Computed values

Formula, Symmetry, System, Functional, Remark, Result, experimental value
ordered In0.5Ga0.5S0.25Se0.75, No. 156, "biaxial ε∥ = +2.4%, (0001) plane", PBE+D3(BJ), -, εzz (z normal to the (0001) plane) -1.508 %, -
Y2AsPO8, No. 122, -, LDA+U, -, electron effective mass m* 0.92 m₀, -
Zn5CdS5Se, No. 156, "biaxial ε∥ = -2%, (11-20) plane", PBE+D3, -, V/N 20.4 A^3/atom, -
B2 ZrCu, -, -, EAM (force field), -, bulk modulus 110 GPa, ZrCu (amorphous): bulk modulus = 121.5 GPa (ultrasonic velocity)
AlAgAu4La2, No. 166, -, DFT (PBE), -, V/N 22.8 A^3/atom, -
wurtzite MgO, -, -, DFT (PBE), -, V/N 12.2 A^3/atom, "MgO (Fm-3m): volume = 9.34 Å³/atom (300 K, diffraction)"
MgZn2O3, Imm2, -1.6% biaxial strain in the (001) plane, DFT (PBEsol), -, longest Mg–neighbour distance in the first coordination sphere 1.964 angstrom, -
AlGa4InN6, No. 156, -3% [0001] uniaxial strain, GFN1-xTB (tight binding), -, V/N 13.3 A^3/atom, -
GaTlMg10, No. 5, "biaxial ε∥ = -1.5%, (001) plane", SevenNet-l3i5 (machine-learned potential), -, V/N 22.2 A^3/atom, -
Fe4P, No. 221, -, PW91, -, density of states within about 0.2 eV of the Fermi energy 1.227 states/eV per atom; electron spin polarization in an energy window around EF -33.33 %; largest local spin magnetic moment μ_spin 3.147 μ_B, -
PbPd2Y2, No. 127, +1% [001] uniaxial strain, DFT (PBEsol), -, uniaxial stress σ (positive in tension) 0.776 GPa, -
Sn2PbBaO6, No. 123, +0.8% [110] uniaxial strain, r2SCAN+rVV10, -, V/N 13.7 A^3/atom, -
SnSi2O6, No. 21, -1.2% [010] uniaxial strain, HSE06@PBE, -, computed VBM–CBM gap 5.16 eV, -
BiSbSe3, -, freestanding sheet, DFT (PBE), -, ΔEf -0.32 eV atom⁻¹, -
cubic ReO3, No. 221, "biaxial ε∥ = +1.5%, (110) plane", WC, -, lowest zone-center optical phonon frequency (negative if imaginary) 338.6 cm-1, -
Ni7Ti4Ge6, No. 229, -, DFT (PBE), doubtful: it includes the strain energy of another functional's geometry, ΔEf -0.47 eV atom⁻¹, -
HgPbSe2, No. 156, -, DFT (PBEsol), -, ΔEf -0.22 eV atom⁻¹, -
Cd3STe2, No. 8, "biaxial ε∥ = +1.2%, (001) plane", DFT (r2SCAN), -, V/N 32.1 A^3/atom, -
MgSb2O5, No. 63, -, DFT (PBEsol), -, density ρ 5.151 g/cm³; mean nearest-neighbour (NN) spacing 2.052 angstrom; a-axis length 4.110 angstrom; b-axis lattice constant 10.21 angstrom; lattice parameter c 10.69 angstrom; mean distance between the antimony site and the 6 closest atoms 2.156 angstrom, -
Ca3Ba2As2O2, No. 139, -, DFT (PBEsol), -, ΘD (elastic) 294.7 K, -
FeLi2Te2, No. 115, "+1% (001) biaxial strain, out-of-plane dimension fixed", DFT (PBE), not the ground state, mean nearest-neighbour (NN) spacing 2.743 angstrom; smallest first-neighbour distance of lithium 2.718 angstrom; longest Li–neighbour distance in the first coordination sphere 2.845 angstrom, -
Ni4CoY, No. 65, -, DFT (r2SCAN), -, computed VBM–CBM gap 0.00 eV, -
InCu2ScO4, No. 149, -, DFT (PBEsol), -, density ρ 5.523 g/cm³; mean nearest-neighbour (NN) spacing 1.902 angstrom; a-axis length 5.652 angstrom; lattice parameter c 11.44 angstrom; mean distance between the indium site and the 6 closest atoms 2.182 angstrom, -
In6N5P, No. 8, -, DFT (PBE), -, V/N 17.6 A^3/atom, -
ordered In0.75Ga0.25Te0.5Se0.5, No. 5, "[001] axis strained by -2.4%, remaining dimensions unchanged", DFT (r2SCAN), -, energy relative to the unstrained structure 3.536 meV/atom; uniaxial stress σ (positive in tension) -1.497 GPa, -
Ti3SrBa2O9, No. 65, at 4 gigapascals, CHGNet 0.3.0 (machine-learned potential), -, V/N 12.6 A^3/atom, -
AuNi, No. 166, "-3% (0001) biaxial strain, out-of-plane dimension fixed", DFT (PBE), -, computed VBM–CBM gap 0.00 eV, -
ordered CoGe0.25Si0.75, No. 4, +3.6% [010] uniaxial strain, SevenNet-l3i5 (machine-learned potential), -, energy relative to the unstrained structure 8.213 meV/atom; uniaxial stress σ (positive in tension) 6.135 GPa, -
CoCu, R-3m, -1.5% uniaxial strain along [11-20], DFT (PBE), -, density of states within about 0.2 eV of the Fermi energy 0.930 states/eV per atom; avg. Fermi velocity vF 3.530 10⁵ m/s; electron spin polarization in an energy window around EF -64.10 %; largest local spin magnetic moment μ_spin 1.601 μ_B; energy relative to the unstrained structure 2.017 meV/atom; uniaxial stress σ (positive in tension) -3.785 GPa, -
orthorhombic MgSiN2, Pna21, -, DFT (r2SCAN), -, V/N 10.6 A^3/atom, -
Rb5PH2, No. 123, -, PBE+D3(BJ), -, lowest zone-center optical phonon frequency (negative if imaginary) 36.36 cm-1, -
CuO, No. 131, -, PBE+D3, -, density of states within about 0.2 eV of the Fermi energy 0.553 states/eV per atom; avg. Fermi velocity vF 3.002 10⁵ m/s, -